* WMoZn12 (R-3m), -3% biaxial strain in the (0001) plane: PW91 maximum local spin moment 0.165 μB, E_strain 25.53 meV atom⁻¹, average in-plane stress (tensile positive) -9.334 GPa
* VSeTe, sheet, -1% biaxial strain in its plane: DFT (PBE) maximum local spin moment 1.042 μB, E_strain 2.175 meV atom⁻¹, mean normal membrane stress (tension positive) -0.964 N/m
* NiPS3 (C2/m): rev-vdW-DF2 maximum local spin moment 1.038 μB [expt.: ordered moment 1.05 μB (monoclinic layered honeycomb, for Ni, quoted from earlier experiment)]
* InZnVO4 (P222_1): PBE+U maximum local spin moment 1.890 μB